Task: estimate the LDA result for InGa3Al4As8 in C2.
Answer: calculated widest gap in the density of states around E_F 0.674 eV and calculated HOMO-LUMO energy gap ΔE_HL 0.674 eV

Q: What does MS1 give for trigonal Al2Ti3HfC2 in P3m1, #156?
A: The mean density of states in a window of roughly ±0.4 eV centred on E_F is 0.360 states/eV per atom.

Q: What does r2SCAN+D3(BJ) give for orthorhombic In4Cu4Se7S in Imm2, #44 (remark: doubtful: it includes the strain energy of another functional's geometry)?
A: The formation energy from the elements is -0.55 eV/atom.

Task: estimate the LDA result for a neutral Ge vacancy (site 9 of 10) in SnGe5 in P1 (36-atom cell, Ge-rich) (remark: doubtful: it includes the strain energy of another functional's geometry).
Answer: formation energy 1.56 eV

Task: estimate the PBEsol result for monoclinic Bi2CeLi3 in C2/m, #12.
Answer: mean atomic volume 23.0 Å³ per atom
Measurements on Bi2CeLi3 (P-3m1) find a volume of 23.63 Å³/atom (200 K, diffraction).

Q: What does PBEsol give for the (110) surface of Y2CoZn in P4/mmm (9.6 Å film)?
A: The surface energy σ is 1.20 J/m2.

Q: What does WC give for Co2FeAl in Fm-3m?
A: The mean density of states in a window of roughly ±0.4 eV centred on E_F is 0.436 states/eV per atom, the spin polarization near E_F is -0.61 % and the highest spin moment of any atom is 2.733 μB.
In experiments on CoFe0.5Al0.5 (Pm-3m), the ordered moment is 2.68 μB (film, 10 nm, for Fe, 300 K, XMCD sum rules).

Task: estimate the PBEsol result for a thin film exposing the (110) face of Ga2PdRu (≈9 Å thick, Ga → In substitution at the outermost Ga sites).
Answer: average nearest-neighbor distance 2.562 Å, distance between the outermost atomic planes 7.354 Å and substituent–host NN distance in the slab 2.667 Å

Task: estimate the r2SCAN result for a neutral vacant Te site in tetragonal LiRbTe in P4/nmm, #129 (48-atom host supercell, chemical potentials taken from the elemental phases).
Answer: formation energy 4.59 eV

Task: estimate the HSE06 result for a neutral As-on-Cu antisite defect in monoclinic Cu2Rb3CsAs2 in Pm, #6 (32-atom host supercell, chemical potentials taken from the elemental phases) (remark: doubtful: it includes the strain energy of another functional's geometry).
Answer: formation energy 0.36 eV

Q: What does r2SCAN give for U4Ir4GaSn in P4/m?
A: The mean density of states in a window of roughly ±0.4 eV centred on E_F is 1.258 states/eV per atom, the spin polarization near E_F is 48.07 % and the highest spin moment of any atom is 1.739 μB.

Q: What does SevenNet-0 (machine-learned potential) give for a C atom occupying a N lattice site (site 2 of 6) in trigonal Ti4ZrHfN6 in P3m1, #156 (site fraction 1/24)?
A: The substitution energy E_sub is 1.64 eV.